First-principles data

According to r2SCAN, thortveitite (Sc2Si2O7) (C2/m) (at 3 GPa) has a lowest optical phonon frequency at Γ (imaginary shown as negative) of 140.3 cm⁻¹, a mean phonon thermal conductivity κph at a temperature of 300 K of 10.86 W/(m·K) and an isotopically pure lattice thermal conductivity κ_pure at room temperature, averaged over x, y and z of 10.88 W/(m·K). Experimentally, Sc2Si2O7 (C2/m) at ambient pressure has a thermal conductivity of 9.3 W/(m K) (polycrystal, 295 K, steady-state thermoreflectance).